1. YFeIrSi2 (I-4m2), -1% biaxial strain in the (001) plane: r²SCAN+rVV10 volume per atom 15.3 Å³ per atom
2. D03 Fe3Ge, ε_[111] = +0.5%, uniaxial: MS2 volume per atom 11.5 Å³ per atom; vs measured: unstrained Fe3Ge (P63/mmc): volume 12.21 Å³/atom (diffraction)
3. barium metaphosphate (C2/c, monoclinic): DFT-PBEsol volume per atom 12.7 Å³ per atom; vs measured: BaP2O6 (P212121): volume 13.95 Å³/atom (293 K, diffraction)
4. F2TeZr (Pmmn, orthorhombic): DFT-PBEsol volume per atom 15.3 Å³ per atom
5. CuBi2PbO6 (R3): DFT-PBEsol volume per atom 13.9 Å³ per atom
6. AuPd3Y2 (P4mm, tetragonal): TM volume per atom 19.2 Å³ per atom
7. CN5NbTaW4 (Pm, monoclinic): r²SCAN+rVV10 volume per atom 10.4 Å³ per atom
8. C2NZr6 (P-31m, trigonal): OFR2 volume per atom 16.7 Å³ per atom
9. C6Si2Ta3Ti (P3m1, trigonal): PET-OMAD-S (machine-learned potential) volume per atom 12.6 Å³ per atom
10. C5H8F4N2O (C2/c, monoclinic): PET-OMat-S+D3(BJ) (machine-learned potential) volume per atom 9.2 Å³ per atom; vs measured: volume 9.04 Å³/atom (93 K, diffraction)
11. Ca2FeP2Ru3Si2 (C2, monoclinic): DFT-PBEsol volume per atom 15.6 Å³ per atom
12. MoPt2SnTe8 (P2/m, monoclinic): rev-vdW-DF2 volume per atom 26.9 Å³ per atom
13. Br2Cl4Cs2S (I4/mmm, tetragonal): DFT-HSE06 volume per atom 33.1 Å³ per atom
14. N6Zn (C2, monoclinic), under biaxial strain of +2.4% in the (010) plane: DFT-r2SCAN volume per atom 14.3 Å³ per atom
15. HfHgZr4 (P4/mmm, tetragonal): DFT (LDA) volume per atom 20.9 Å³ per atom
16. RbCdCO3H (P-6m2): SevenNet-0+D3(BJ) (machine-learned potential) volume per atom 14.9 Å³ per atom
17. Al3BP4 (Amm2, orthorhombic): DFT-r2SCAN volume per atom 18.2 Å³ per atom
18. tetrapalladium sulfide (P-421c, tetragonal): DFT-r2SCAN volume per atom 15.0 Å³ per atom
19. Mo4Nb5 (P-3m1, trigonal): TM volume per atom 16.7 Å³ per atom
20. Sc2RePt3Si4 (P-4m2): WC volume per atom 16.2 Å³ per atom
21. NiTe5 (Cmmm, orthorhombic): PET-OMat-S (machine-learned potential) volume per atom 31.3 Å³ per atom
22. C5H14ClN3 (P21/c, monoclinic), external pressure of 4 GPa: r²SCAN+D3(BJ) volume per atom 7.1 Å³ per atom; vs measured: C5H14ClN3 (P21/c) at ambient pressure: volume 8.91 Å³/atom (120 K, diffraction)
23. cubic lanthanum aluminum oxide: BLYP volume per atom 11.5 Å³ per atom; vs measured: volume 11.11 Å³/atom (diffraction)
24. CdHgSeTe (Pmm2, orthorhombic), under biaxial strain of +2% in the (010) plane: DFT-PBEsol volume per atom 32.1 Å³ per atom